Simulation summary

Crystal, Space group, Case, Functional, Computed band gap [eV], experimental value
stibnite antimony(III) sulfide, -, -, r²SCAN+D3(BJ), 1.47, band gap 1.78 eV (direct)
WMo2Si2C5, "P3m1, #156", -, DFT (r2SCAN), 0.00, -
CuAl2PSe2, "I-4m2, #119", -, hybrid DFT (HSE06), 2.06, -
Al5PAs2Sb2, "I-4m2, #119", at the lattice parameters of Ga5PAs2Sb2, DFT (r2SCAN), 1.22, -
Hf5C4S, R-3m, -, hybrid DFT (HSE06), 0.00, -
AlAg3, "Pm-3m, #221", -, hybrid DFT (HSE06), 0.00, -
HfNi3Si4, Pm, -3% biaxial strain in the (010) plane, hybrid DFT (HSE06), 0.00, -
Pb5Si4C3, Pm, at 2 GPa, LAK, 0.00, -
HfInSe2, "R-3m, #166", -, mBEEF, 0.00, -
Co2Cu3Al3, Pmmm, -, hybrid DFT (HSE06), 0.00, -
Y4SiGeTe2, "Imma, #74", ordered Imma structure with 46% unlike-atom pairs, DFT (r2SCAN), 0.00, -
brannerite-type ZnV2O6, C2/m, -, DSH, 4.40, "band gap 2.09 eV (powder, diffuse reflectance)"
SrCaTe4, P4/nbm, "+1.6% uniaxial strain along [110], other dimensions held", hybrid DFT (HSE06), 0.74, -
C4H7I2NTe2, "Cc, #9", -, hybrid DFT (HSE06), 2.74, -
SrTiH4, R-3m, at 6 GPa, WC, 0.00, -
Zr2WHf2C5, "R-3m, #166", at the lattice parameters of Zr2WTi2C5, r²SCAN+SOC, 0.00, -
Li6PO5I, "F-43m, #216", "(001) biaxial strain, ε = +3%", GLLB-SC, 8.66, -
Ba3ZrTi2O9, "P-3m1, #164", -, GW (G0W0 from HSE06), 4.03, -
Mn3FeCoGe3, "P6_322, #182", -, PBEsol+DMFT, 0.00, -
TaAg2Al5, "I4/mmm, #139", -, DFT (PBEsol), 0.00, -
C13H12N2O2, "P-1, #2", -, RS-DDH, 5.32, -
MgIr2Se6, "Cmmm, #65", -, DFT (r2SCAN), 0.00, -
ZrTaFe2Ir2Ga2, "P-4m2, #115", -, DFT (PBEsol), 0.00, -
L21 GdAg2In, -, "+6.75% shear, axes [110] and [001]", DFT (PBEsol), 0.00, -